{"formula": "O3Sm2", "sg": "C2/m", "xc": "optB88-vdW", "a [Å]": 14.289, "unit-cell edge length b [Å]": 3.623, "lattice parameter c [Å]": 8.889, "unit-cell angle β [deg]": 99.95, "experiment": "a = 14.16, b = 3.621, c = 8.84 Å (powder X-ray diffraction, on the paper's own axes)"}
{"formula": "GaTe2Tl", "sg": "I4/mcm", "xc": "BLYP", "calculated smallest direct gap [eV]": 0.75}
{"formula": "NaCl-type InTe", "xc": "BLYP", "a [Å]": 6.495, "experiment": "a = 6.154 Å"}
{"formula": "Na3AlF6", "sg": "P21/c", "xc": "r2SCAN0", "calculated bandgap [eV]": 10.82}
{"formula": "YbIn3", "sg": "Pm-3m", "xc": "r2SCANh", "heat of formation [eV atom⁻¹]": -0.48}
{"formula": "FeB-type NiY", "xc": "B3LYP", "heat of formation [eV atom⁻¹]": -0.58}
{"formula": "tetragonal SiU3", "xc": "r2SCAN+D3", "heat of formation [eV atom⁻¹]": -0.25, "experiment": "formation enthalpy -105 kJ/mol (at 298 K, by calorimetry)"}
{"formula": "chalcopyrite CuInSe2", "sg": "I-42d", "xc": "HSEsol", "K0 [GPa]": 65, "experiment": "bulk modulus 72 GPa (X-ray diffraction in a diamond anvil cell)"}
{"formula": "CsCl-type HfRh", "xc": "PBE0", "spin magnetic moment of Rh [Bohr magnetons]": 0.37}
{"formula": "normal spinel Al2MgO4", "xc": "BLYP", "electronic contribution to the dielectric constant": 3.02, "experiment": "electronic permittivity 2.95 (square of refractive index, labelled sodium D line)"}
{"formula": "sillenite-type Bi12GeO20", "xc": "AM05", "volume per atom [Å³ per atom]": 16.0, "experiment": "volume 15.82 Å³/atom (diffraction)"}
{"formula": "NbSe3", "sg": "P21/m", "xc": "LDA", "a [Å]": 9.874, "unit-cell edge length b [Å]": 3.431, "lattice parameter c [Å]": 15.258, "unit-cell angle β [deg]": 108.33}
{"formula": "ClFeO", "sg": "Pmmn", "xc": "r²SCAN", "energy of cohesion [eV atom⁻¹]": 4.36}
{"formula": "MAX-phase GaNTi2", "xc": "vdW-DF-cx", "volume per atom [Å³ per atom]": 12.7}
{"formula": "B2 AlSc", "sg": "Pm-3m", "xc": "RPBE", "heat of formation [eV atom⁻¹]": -0.43}
{"formula": "MnI2", "sg": "P-3m1", "xc": "LAK", "remark": "in its own antiferromagnetic order", "net spin moment [μ_B/atom]": 0.00}
{"formula": "cubic ILi", "xc": "PBE0", "elastic constant C33 [GPa]": 34.4, "elastic constant C44 [GPa]": 15.2, "elastic constant C66 [GPa]": 15.2, "experiment": "C44 13.5 GPa (rock salt, single crystal)"}
{"formula": "vacancy-ordered double perovskite Rb2SnBr6", "sg": "Fm-3m", "xc": "B3LYP", "a [Å]": 11.151, "experiment": "a = 10.58 Å (K2PtCl6 type)"}
{"formula": "gamma-BrCu", "sg": "F-43m", "xc": "r2SCANh", "K0 [GPa]": 48, "experiment": "bulk modulus 39 GPa (zincblende)"}
{"formula": "GdFeO3", "sg": "Pnma", "xc": "r2SCAN+U", "K0 [GPa]": 191, "experiment": "bulk modulus 182 GPa (GdFeO3-type perovskite, isothermal, from high-pressure compression)"}
{"formula": "Cs5P5Se12", "sg": "P-4", "xc": "HSEsol", "calculated smallest direct gap [eV]": 2.47, "experiment": "optical gap 2.17 eV (approximate, absorption edge)"}
{"formula": "B6Ca", "sg": "Pm-3m", "xc": "r²SCAN", "energy of cohesion [eV atom⁻¹]": 6.08}
{"formula": "K3SmAs2S8", "sg": "C2/c", "xc": "r2SCAN0", "remark": "4f levels left out", "calculated bandgap [eV]": 3.84, "experiment": "band gap 2.2 eV (UV/vis/NIR spectroscopy)"}
{"formula": "Fe3P", "sg": "I-4", "xc": "r²SCAN", "net spin moment [μ_B/atom]": 1.74, "experiment": "saturation moment per atom 1.381 μB (magnetization extrapolated to infinite field and 0 K)"}
{"formula": "orthorhombic CaO3Zr", "sg": "Pnma", "xc": "HSE", "shear modulus of a randomly oriented polycrystal [GPa]": 95.6, "Young's modulus (isotropic average) [GPa]": 240, "isotropic Poisson ratio ν": 0.256, "elastic constant C11 [GPa]": 312, "elastic constant C12 [GPa]": 90.7, "elastic constant C13 [GPa]": 117, "experiment": "Young's modulus 180 GPa (ceramic)"}
{"formula": "VCl3", "sg": "R-3", "xc": "BEEF-vdW", "heat of formation [eV atom⁻¹]": -1.41, "experiment": "formation enthalpy -580.8 kJ/mol, or -1.505 eV/atom (298 K, standard value quoted from the CRC Handbook)"}
{"formula": "tetragonal TlSe", "sg": "I4/mcm", "xc": "r²SCAN", "longitudinal sound velocity [km/s]": 2.34, "shear sound velocity [km/s]": 1.26, "Debye temperature (ΘD) [K]": 134, "experiment": "Debye temperature 180 K (tetragonal)"}
{"formula": "ClO8Pb2Se2V", "sg": "P21", "case": "using the r²SCAN-relaxed structure", "xc": "r2SCAN with independent particles and HSE06's gap, where absorption reaches 1 per μm", "remark": "by direct transitions alone, 0.58 eV above the indirect gap", "calculated optical bandgap [eV]": 3.06, "experiment": "ClO8Pb2Se2V (monoclinic): band gap 2.41 eV"}
{"formula": "strontianite (SrCO3)", "sg": "Pnma", "xc": "BLYP", "volume per atom [Å³ per atom]": 13.9, "experiment": "volume 12.95 Å³/atom (diffraction)"}
{"formula": "CV2", "sg": "Pbcn", "xc": "SCAN", "longitudinal sound velocity [km/s]": 8.61, "shear sound velocity [km/s]": 4.65, "Debye temperature (ΘD) [K]": 701, "experiment": "VC0.5 (alloy, orthorhombic, Pbcn): Debye temperature 490 K (calorimetric)"}
{"formula": "zircon GdO4V", "xc": "r2SCAN, Reuss's bound at 300 K", "K0 [GPa]": 129, "experiment": "bulk modulus 114.6 GPa (powder, ultrasonic measurements)"}
{"formula": "CoSb3 skutterudite", "xc": "B3LYP", "remark": "without LO-TO splitting", "highest Γ-point phonon frequency [1/cm]": 254, "experiment": "highest zone-centre phonon 275 cm⁻¹ (skutterudite, infrared-active Fu mode, far-infrared reflection)"}